Simulation summary

PBE+D3(BJ) run on trigonal LaBi2CuSe5 (space group No. 156), in the unit cell of CuBi2InSe5 finished: nearest-neighbor distance averaged over all atoms = 2.774 Å, ⟨d⟩ from the La site to its 6 NNs = 2.937 Å
GGA-PBEsol run on rhombohedral AlVO3 (space group No. 155), under biaxial strain of +0.5% in the (0001) plane finished: unit-cell parameter a = 4.943 Å, cell parameter along the c axis = 13.13 Å, mass density = 4.516 g/cm³, nearest-neighbor distance averaged over all atoms = 1.920 Å, shortest bond length from V to its first coordination sphere = 1.962 Å, maximum first-shell V–neighbour separation r_max = 2.063 Å
rigid-ion Morse (force field) run on orthorhombic SnZnMgO4 (space group No. 74) finished: bulk elastic modulus = 153 GPa
GGA-PBEsol run on rhombohedral VHfO4 (space group No. 166) finished: DOS near EF (about ±0.2 eV) = 0.501 states/eV per atom, spin polarization near EF = 100 %, maximum local spin moment = 0.903 Bohr magnetons
r2SCAN meta-GGA run on orthorhombic NbPb2ScO6 (space group No. 25), -0.8% strain applied along the [010] axis finished: calculated minimum direct band gap = 2.743 eV; vs measured: unstrained NbPb2ScO6 (alloy, Pm-3m): band gap = 3.2 eV (optical absorption edge)
vdW-DF run on BiCuSeO (space group P4/nmm) (remark: without LO-TO splitting) finished: maximum zone-center phonon frequency (no LO-TO splitting) = 400 cm⁻¹
MS2 run on rhombohedral AlGa2ScO6 (space group No. 146) (remark: doubtful: it includes the strain energy of another functional's geometry) finished: heat of formation = -2.72 eV/atom
GGA-PBEsol run on tetragonal TiHfSr2O6 (space group No. 124) (remark: doubtful) finished: mh* (harmonic average over directions) = 2.130 m_e
DFT-LDA run on rhombohedral Co2PF (space group No. 166), at a pressure of 6 GPa finished: DOS near EF (about ±0.2 eV) = 0.670 states/eV per atom, average vF = 2.763 10⁵ m/s
GGA-PBEsol run on paraelectric TaLiO3, under biaxial strain of +3% in the (0001) plane (remark: doubtful: two programs disagree under PBEsol) finished: E(ε) − E(0) = 14.83 meV per atom
PET-OMat-S (machine-learned potential) run on trigonal GaInSb2 (space group No. 156) finished: bulk elastic modulus = 39 GPa
r2SCAN meta-GGA run on Fe6GaSn (space group P4/mmm), at 15 GPa finished: DOS near EF (about ±0.2 eV) = 0.397 states/eV per atom, spin polarization near EF = -16.84 %, maximum local spin moment = 2.468 Bohr magnetons
DFT-LDA run on trigonal SnZrTe4 (space group No. 164) finished: V/N = 29.8 A^3/atom
DFT-LDA run on cubic SbNa3 finished: calculated minimum direct band gap = 0.366 eV; vs measured: SbNa3 (hexagonal, P63/mmc): band gap = 1.1 eV (n-type photocathode)
r2SCAN+D3(BJ) run on EuZnSn (space group Immm) finished: DOS near EF (about ±0.2 eV) = 0.917 states/eV per atom, spin polarization near EF = 77.94 %, maximum local spin moment = 6.523 Bohr magnetons
GGA-PBEsol run on hexagonal Al3Mn6TaAs3 (space group No. 187), under biaxial strain of -2.4% in the (0001) plane finished: unit-cell parameter a = 4.839 Å, cell parameter along the c axis = 8.300 Å, mass density = 8.052 g/cm³, nearest-neighbor distance averaged over all atoms = 2.478 Å, shortest bond length from Ta to its first coordination sphere = 2.695 Å, maximum first-shell Ta–neighbour separation r_max = 3.154 Å
LDA (VWN) run on Sr2MgWO6 (space group I4/m) finished: calculated bandgap energy = 2.89 eV; vs measured: optical gap = 3.6 eV (onset of absorption, approximate)
GGA-PBEsol run on rhombohedral In2Sc2YN5 (space group No. 166), (0001)-plane biaxial strain: +1.6%, cell clamped out of plane finished: CBM effective mass = 0.35 m_e
SCAN run on PtSnSe4, 2D sheet, in the unit cell of SnPtS4 finished: CBM depth below vacuum = 4.60 eV
GGA-PBE run on Sc3AlN4 (space group Pm), +3% uniaxial strain along [100] finished: mh* (harmonic average over directions) = 0.478 m_e, E(ε) − E(0) = 3.718 meV per atom, σ (uniaxial, tension positive) = 2.848 GPa
GGA-PBE run on TiS2, 2D sheet finished: calculated minimum direct band gap = 1.054 eV
optB88-vdW run on Li4AuCuSb2 (space group R3m), +3% biaxial strain in the (0001) plane, other dimensions held finished: calculated bandgap energy = 0.00 eV
r2SCAN meta-GGA run on tetragonal InLaN2 (space group No. 123), at a pressure of 3 GPa finished: V/N = 15.7 A^3/atom
r2SCAN+rVV10 run on tetragonal PdNa2I6 (space group No. 139) finished: V/N = 35.9 A^3/atom
GGA-PBE run on InS (space group Pnnm), +1.2% biaxial strain in the (100) plane finished: V/N = 26.0 A^3/atom; vs measured: unstrained InS (Pnnm): volume = 23.29 Å³/atom (diffraction)
GGA-PBE run on Pt2Pd2Si3Ge (space group Pm) finished: V/N = 15.6 A^3/atom
MACE-MPA-0 (machine-learned potential) run on tetragonal ZrNbO4 (space group No. 115) finished: softest optical mode frequency at q = 0 (negative if unstable) = 39.56 cm⁻¹
SevenNet-l3i5 (machine-learned potential) run on tetragonal CuPb2Tl2O6 (space group No. 139) finished: heat of formation = -0.72 eV/atom
DFT-LDA run on tetragonal Ruddlesden-Popper Sr3Hf2O7 (space group I4/mmm), +2.4% uniaxial strain along [110], other dimensions held finished: calculated bandgap energy = 3.34 eV
PBEsol+D3(BJ) run on monoclinic Cu2Ba4O3S3 (space group No. 8) finished: calculated minimum direct band gap = 0.349 eV
DFT-LDA run on bcc Fe finished: Debye temperature from elastic wave velocities = 551.5 K; vs measured: Debye temperature = 470 K (α)
PBE+D3(BJ) run on rhombohedral Ca3SiGe5 (space group No. 146), under biaxial strain of -1.6% in the (0001) plane finished: V/N = 22.3 A^3/atom